NaLiTe in P4/nmm, tetragonal by r2SCAN+rVV10 -> mean atomic volume 24.6 Å3/atom; vs expt.: NaLiTe (Pnma): volume 25.07 Å³/atom (diffraction)
Pb5Bi2O4F8 in Imm2 by r2SCAN+rVV10 -> mean atomic volume 17.0 Å3/atom
LuOI in P4/nmm, tetragonal by r2SCAN -> mean atomic volume 23.6 Å3/atom; vs expt.: volume 22.80 Å³/atom (293 K, diffraction)
ScTiNCl<sub>2</sub> in P3m1, trigonal by r2SCAN+rVV10 -> mean atomic volume 16.0 Å3/atom
Li<sub>2</sub>ZrTeO<sub>6</sub> in R-3, rhombohedral by r2SCAN -> mean atomic volume 10.8 Å3/atom; vs expt.: Li2ZrTeO6 (R3): volume 10.69 Å³/atom (diffraction)
Cs<sub>2</sub>AgYCl<sub>6</sub> in Fm-3m, cubic by vdW-DF-cx -> mean atomic volume 29.9 Å3/atom
LaAu2Si2 in I4/mmm by r2SCAN -> mean atomic volume 19.6 Å3/atom; vs expt.: volume 19.15 Å³/atom (diffraction)
KAs<sub>8</sub> in P-3m1, trigonal by r2SCAN -> mean atomic volume 23.9 Å3/atom
La2Mg3Cd in P63/mmc by r2SCAN -> mean atomic volume 27.3 Å3/atom
Pb<sub>2</sub>ZnTeO<sub>6</sub> in R-3, rhombohedral by r2SCAN -> mean atomic volume 12.9 Å3/atom
Sr<sub>2</sub>AlSbO<sub>6</sub> in R3, rhombohedral by HSE06 -> mean atomic volume 13.4 Å3/atom
PtTl in P6/mmm by r2SCAN -> mean atomic volume 21.9 Å3/atom
LaTh<sub>2</sub> in I4/mmm, tetragonal by r2SCAN -> mean atomic volume 33.2 Å3/atom
Rb3BP2 in Immm by r2SCAN+rVV10 -> mean atomic volume 32.3 Å3/atom; vs expt.: Rb3BP2 (C2/c): volume 32.33 Å³/atom (diffraction)
CuHgSi3As5 in P1 by r2SCAN -> mean atomic volume 21.9 Å3/atom
ZrTiGe in P4/nmm, tetragonal by r2SCAN -> mean atomic volume 18.2 Å3/atom
Li<sub>2</sub>LaCd in Fm-3m, cubic by r2SCAN -> mean atomic volume 23.3 Å3/atom
Rb<sub>4</sub>Tl<sub>5</sub>Bi<sub>3</sub>F<sub>18</sub> in P3, trigonal by PBEsol -> mean atomic volume 21.2 Å3/atom
MgRh<sub>2</sub>Ga in Fm-3m, cubic by r2SCAN -> mean atomic volume 13.9 Å3/atom
Th<sub>3</sub>P<sub>4</sub> in I-43d, cubic by HSE06 -> mean atomic volume 22.9 Å3/atom; vs expt.: volume 22.72 Å³/atom (diffraction)
BaCaRh<sub>2</sub>H<sub>6</sub> in P4/mmm, tetragonal by r2SCAN -> mean atomic volume 10.8 Å3/atom
AgNbMoO6 in P-421m by PBE0 -> mean atomic volume 12.8 Å3/atom
CaCd<sub>2</sub>P<sub>2</sub> in P-3m1, trigonal by r2SCAN -> mean atomic volume 22.4 Å3/atom; vs expt.: volume 22.28 Å³/atom (diffraction)
BaBiO<sub>2</sub>Cl in Cmcm, orthorhombic by r2SCAN+rVV10 -> mean atomic volume 21.5 Å3/atom